Simulation summary

| Formula | Space group | Theory | Result | lab value |
|---|---|---|---|---|
| Ba4Zr3TiO12 | P4/mmm | r²SCAN | density 6.14 g/cm³; energy above competing phases 12 meV/atom; cohesive energy 6.74 eV/atom | - |
| ThSc4 intermetallic | Cmmm | the Boltzmann equation for a metal (on r2SCAN's electron-phonon coupling, with PBEsol's spin-orbit correction) | mean free path of electrons at 300 K in r2SCAN, with any correction for spin-orbit coupling 1.8 nm; phonon-limited resistivity at 300 K in r2SCAN, with any correction for spin-orbit coupling 102.63 μΩ cm; resistivity at 300 K of a square wire 8 nm wide in r2SCAN, with any correction for spin-orbit coupling 77.3 μΩ cm; Drude lifetime of the electrons at 300 K in r2SCAN, with any correction for spin-orbit coupling 5.7 fs; ratio of the highest to the lowest resistivity by direction in r2SCAN, with any correction for spin-orbit coupling 2.75; phonon-limited resistivity at 300 K along the best direction in r2SCAN, with any correction for spin-orbit coupling 69.12 μΩ cm | - |
| tetragonal SrC2 | - | HSE06 | volume 19 Å³/atom | volume 19.09 Å³/atom (diffraction) |
| heideite (FeTi2S4) | - | r²SCAN | magnetic moment 0.3 μB/atom | - |